Simulation summary

We ran DFT (r2SCAN) on GdAg24InAl6F48 (P1) and found that its volume per atom is 13.2 Å^3/atom. We ran DFT (r2SCAN) on ScHf2NbGe8 (Imm2) and found that its B0 is 115 GPa. We ran DFT (r2SCAN) on AcAsS (P4mm) and found that its B0 is 66 GPa. When the (102) facet of BaSrScGaSnO3 (P4/nmm) is calculated with DFT (PBEsol), the surface formation energy is 0.70 J/m². We ran DFT (r2SCAN) on the (100) surface of Ni2Pd3 (C2/c) and found that its work function is 4.82 eV. We ran r2SCAN+rVV10 on the (10-17) facet of Ag3ScSb2S6 (R3) and found that its surface formation energy is 0.51 J/m². We ran rev-vdW-DF2 on 2H-vanadium diselenide and found that its ρ_calc is 5.76 g/cm³, its energy above the lowest-energy combination of other phases is -51 meV/atom and its DOS at the Fermi level is 0.34 per eV per atom. When gallium tantalate (I4_1md) is calculated with hybrid DFT (HSE06), the theoretical energy gap is 4.05 eV. In experiments on GaTaO4 (P2/c), the band gap is 4.61 eV (powder, diffuse reflectance). When neutral Va_{O} in CdAl4O7 (C2/c) (O-rich chemical potentials) is calculated with DFT (r2SCAN), the formation energy is 6.12 eV. When GeSi3O (P3) is calculated with DFT (r2SCAN), the formation energy per atom is -0.79 eV per atom. We ran DFT (r2SCAN) on Sc2TaC2Br (P-6m2) and found that its energy above the lowest-energy combination of other phases is 22 meV/atom and its DOS at the Fermi level is 0.10 per eV per atom. When ZrNiBi (F-43m) is calculated with DFT (r2SCAN), the volume per atom is 20.2 Å^3/atom. When V28O43 (P2) is calculated with DFT (r2SCAN), the net magnetization is 0.00 μB/atom. When Fe7Ga3 (C2/m) is calculated with DFT (r2SCAN), the mean formation energy of a set of vacancies is 1.44 eV. When D024 HfPd3 (P6_3/mmc) is calculated with DFT (r2SCAN), the ρ_calc is 13.10 g/cm³, the energy above the lowest-energy combination of other phases is -121 meV/atom, the cohesive energy is 5.55 eV per atom and the DOS at the Fermi level is 0.15 per eV per atom. When the (30-31) facet of BaSn3 (P6_3/mmc) is calculated with r2SCAN+rVV10, the surface formation energy is 0.57 J/m².